Calculations on CoAl₂ in P-3m1, #164 with LDA yield an atomic volume of 13.0 Å³/atom.

Calculations on SrPd in Cmcm, #63 with r2SCAN yield an atomic volume of 27.3 Å³/atom.

Calculations on TaWNb in P3m1, #156 with PET-OMat-S (machine-learned potential) yield an atomic volume of 18.0 Å³/atom.

Calculations on Ta2Nb4CN2 in C2 (+1% uniaxial strain along [001]) with PBE yield an atomic volume of 13.7 Å³/atom.

Calculations on AgMgAuSn in F-43m, #216 with PBEsol yield an atomic volume of 18.9 Å³/atom.

Measurements on Ag2SiO3 (P212121) find a volume of 13.35 Å³/atom (diffraction). With r2SCAN, we obtain for Ag₂SiO₃ in Pmmn, #59 an atomic volume of 12.8 Å³/atom.

With PET-MAD-S 1.6 (machine-learned potential), we obtain for InAlAsSb in Pmm2 (+1.2% biaxial strain in the (001) plane) an atomic volume of 29.0 Å³/atom.

With PBEsol, we obtain for Al₂SnO₅ in Cmcm, #63 (-0.8% equibiaxial strain in (001)) an atomic volume of 11.0 Å³/atom.